DFT results

crystal, symmetry, system, theory, remark, result, lab value
SrTaF₇(010), P2₁/m, 10.8 Å thick film, HSE06, -, electron affinity 3.30 eV, -
Ba3Ge4, Immm, "(100) surface, 6.4 Å film", GGA-PBEsol, -, work function 2.85 eV, -
AgAuSn(110), F-43m, 6.8 Å thick film, r2SCAN+SOC, -, density of states within about 0.2 eV of the Fermi level 0.440 states/eV per atom, -
NaAuSe₂, P2₁/c, "neutral point defect Va_Au, 32-atom supercell, elemental reference states", HSE06, doubtful: it includes the strain energy of another functional's geometry, defect formation energy 1.92 eV, -
SrAu₂SiSe₄, I222, -, WC, doubtful: it includes the strain energy of another functional's geometry, energy of formation -0.66 eV per atom, -
alpha-V2O5, Pmmn, "Al substituting for V, 1 in 8", evGW0@r2SCAN, -, calculated widest gap near the Fermi level 2.711 eV; calculated gap between filled and empty levels 2.711 eV, "undoped V2O5 (Pmmn): optical gap 2.31 eV (powder, diffuse reflectance)"
Cd₄ZnHgS₄Se₂, Cm, -, GGA-PBEsol, -, bulk modulus 60 GPa, -
Ti₂Mo₃S₁₀, Cm, -, rVV10, -, energy of formation -1.08 eV per atom, -
TaFe₄Al₃(110), P4/mmm, 10.3 Å thick film, GGA-PBEsol, -, density of states within about 0.2 eV of the Fermi level 0.782 states/eV per atom; spin polarisation near the Fermi level -37.75 %; largest spin moment on one atom 2.025 μB, -
ZrMoN₂(010), Pnma, 7.6 Å thick film, r²SCAN, -, surface energy 2.41 J/m², -
NbMoS₂Se₂, Imm2, "point defect As_S (next to 3 Nb), sublattice concentration 1/8", vdW-DF, -, density of states within about 0.4 eV of the Fermi level 0.409 states/eV per atom, -
SrZn₂(11-20), P6/mmm, 11.1 Å thick film, r²SCAN, -, calculated band gap 0.00 eV, -
Sr3Co2O4Cl2, I4/mmm, -, MACE-MPA-0 (machine-learned potential), -, shear modulus (Hill average) 32.31 GPa; Young's modulus (Hill average) 80.96 GPa; elastic constant C11 117.0 GPa; elastic constant C12 75.30 GPa; elastic constant C13 24.87 GPa; elastic constant C33 60.60 GPa, -
Mg₃Hf₃Zr(0001), P6₃/m, 9.9 Å thick film, HSE06, -, density of states within about 0.2 eV of the Fermi level 0.745 states/eV per atom, -
HfWRuC, P-6m2, "neutral W interstitial, 32-atom cell", r²SCAN, -, largest shift of a host atom 2.472 Å, -
CuAl3, R-3m, "Sn substituting for Al (site 1 of 4), 1 in 24", r2SCAN+SOC, -, density of states within about 0.4 eV of the Fermi level 0.364 states/eV per atom, -
SnBiSe₃(010), P2₁/m, 8.1 Å thick film, r²SCAN, -, ionization potential 5.17 eV, -
La₂PbI₂, R-3m, "ultrathin sheet, thickness 1 layer", rVV10, -, calculated smallest direct gap 0.404 eV, -
CaCo₃B₂, P6/mmm, "point defect La_Ca, sublattice concentration 1/6", TM, -, density of states within about 0.4 eV of the Fermi level 0.447 states/eV per atom, -
W₅RuIr₄, P4/mmm, -, PET-OMat-S (machine-learned potential), -, lowest optical phonon at the zone centre (negative if imaginary) 51.36 cm⁻¹, -
Ca3Mg2Ga, Cmmm, -, TASK, -, density of states within about 0.4 eV of the Fermi level 0.540 states/eV per atom, -
Nb₄CoRu₃Al₂, C2, -, HSE06, -, density of states within about 0.4 eV of the Fermi level 0.506 states/eV per atom, -
ScRh₆P₄, P-6, "point defect Ag_Rh (11-fold site), sublattice concentration 1/18", r²SCAN, "doubtful: the cells may differ in a second way, such as a distortion that only some of them made, so their differences needn't come from the stated change", lattice constant a 6.978 Å; lattice constant c 3.702 Å; mean distance from the doped site to its 11 nearest neighbours 2.725 Å; change in volume per atom 1.212 %, -
TiRhCoSn, F-43m, -, rVV10, not the ground state, density of states within about 0.2 eV of the Fermi level 0.638 states/eV per atom; mean Fermi velocity 1.744 10⁵ m/s; spin polarisation near the Fermi level -11.05 %; largest spin moment on one atom 1.301 μB, -